Sc2GeSiO7 (Cm), applied [010]–[001] shear of +4.5% by DFT (PBE) => average nearest-neighbor distance ⟨d_NN⟩ 1.765 angstrom, shortest Sc–X distance (X in the first shell) 2.056 angstrom, longest Sc–neighbour distance in the first coordination sphere 2.254 angstrom
Au4O3S3 (C2), +1% biaxial strain parallel to (001) by DFT-LDA => E_strain 1.038 meV per atom, mean in-plane stress σ_∥ (positive = tensile) 1.184 GPa
Ga8P7As (F-43m), +1.5% biaxial strain parallel to (111) by DFT (PBE) => a 11.15 angstrom, density 4.068 g/cc, average nearest-neighbor distance ⟨d_NN⟩ 2.396 angstrom, shortest Ga–X distance (X in the first shell) 2.384 angstrom, longest Ga–neighbour distance in the first coordination sphere 2.467 angstrom
AuO2 (gold oxide) (Cmcm), uniaxial strain ε = +0.8% along [100] by PBE+D3(BJ) => volume per atom 14 Å³/atom
SnSiO4 (P2_1) by rigid-ion Morse (force field) (remark: doubtful: it relaxed to a cell whose proportions differ from the given one's by over 8%) => incompressibility 23 GPa
HfCo2GeSi4 (Pm) by r2SCAN meta-GGA => density of states within about 0.2 eV of the Fermi energy 0.412 states/eV per atom
Li2TiMoO6 (lithium titanium molybdenum oxide) (R3) by PET-OMAD-S+D3(BJ) (machine-learned potential) => volume per atom 10 Å³/atom
h-BN (P6_3/mmc), +2% biaxial strain parallel to (0001) by DFT-LDA => electron effective mass 0.50 m₀
CuGe2SnO5 (P3m1) by rev-vdW-DF2 => density 5.096 g/cc, average nearest-neighbor distance ⟨d_NN⟩ 2.021 angstrom, a 3.173 angstrom, lattice constant c 15.23 angstrom, average Cu-site bond length (3 nearest neighbors) 1.833 angstrom
Sn4S3Se5 (Cm) by PBE+D3(BJ) => average Sn-site bond length (6 nearest neighbors) 2.675 angstrom
nantokite (CuCl), +1.5% biaxial strain in (110), no Poisson relaxation by PBE+D3(BJ) (remark: without LO-TO splitting) => ω_max(Γ) 151 cm-1 [lab value: unstrained CuCl (F-43m): highest zone-centre phonon = 173 cm⁻¹ (single crystal, 80 K, Raman)]
LaIrP (lanthanum iridium phosphide) (I4_1md), -2.25% biaxial strain in (110), no Poisson relaxation by r2SCAN meta-GGA => average nearest-neighbor distance ⟨d_NN⟩ 2.585 angstrom, shortest Ir–X distance (X in the first shell) 2.352 angstrom, longest Ir–neighbour distance in the first coordination sphere 2.352 angstrom
Mg4S3Te (Pm) by PBE0@PBE => calculated direct band gap 3.659 eV
PtPb4 (P4/nbm), at 4.5 GPa by DFT (PBEsol) => volume strain ε_V -6.261 %
Cs4SeS4 (P-43m), +3% biaxial strain in the (111) plane by DFT (PBEsol) => E_strain 3.719 meV per atom, mean in-plane stress σ_∥ (positive = tensile) 0.520 GPa
PbSrHf2O6 (lead strontium hafnium oxide) (P4/mmm), at 3 GPa by PET-OMat-S (machine-learned potential) => G_H 95.88 GPa, isotropic Young's modulus in the Voigt–Reuss–Hill (VRH) scheme 243.7 GPa, elastic modulus C11 353.1 GPa, elastic modulus C12 89.19 GPa, elastic modulus C13 88.86 GPa, elastic modulus C33 353.4 GPa
PdNiSi2 (palladium nickel silicide) (Pmn2_1), uniaxial strain ε = -1% along [001] by DFT (PBEsol) => a 3.420 angstrom, b-axis lattice constant 5.359 angstrom, lattice constant c 5.766 angstrom, density 6.954 g/cc, average nearest-neighbor distance ⟨d_NN⟩ 2.329 angstrom, shortest Pd–X distance (X in the first shell) 2.329 angstrom
AlPO4 (I-4), -1.5% biaxial strain parallel to (001) by MACE-MPA-0 (machine-learned potential) => volume per atom 16 Å³/atom [lab value: unstrained AlPO4 (I-4): volume = 12.94 Å³/atom (diffraction)]
YScAlN3 (yttrium scandium aluminum nitride) (P3m1), uniaxial strain ε = -2.4% along [1-100] by PET-OMAD-S (machine-learned potential) => E_strain 6.279 meV per atom, uniaxial normal stress (compression negative) -7.870 GPa
BaAu2PbO4 (C2/m), +0.75% biaxial strain in the (001) plane by DFT (PBE) => a 12.52 angstrom, b-axis lattice constant 3.834 angstrom, lattice constant c 6.920 angstrom, density 8.177 g/cc, average nearest-neighbor distance ⟨d_NN⟩ 2.108 angstrom, shortest Ba–X distance (X in the first shell) 2.652 angstrom
cubic perovskite KZnF3 (Pm-3m), uniaxial strain ε = -2.4% along [001] by AM05 => calculated E_g 3.6 eV
CsCl-type RbI (Pm-3m), at 1 GPa by DFT (PBEsol) => volume per atom 39 Å³/atom [lab value: RbI (Fm-3m) at ambient pressure: volume = 49.21 Å³/atom (diffraction)]
HfTi2GeO8 (Pmmm) by optB88-vdW+U => calculated direct band gap 1.551 eV
Ti2SiGe3 (C222) by DFT (PBEsol) => volume per atom 15 Å³/atom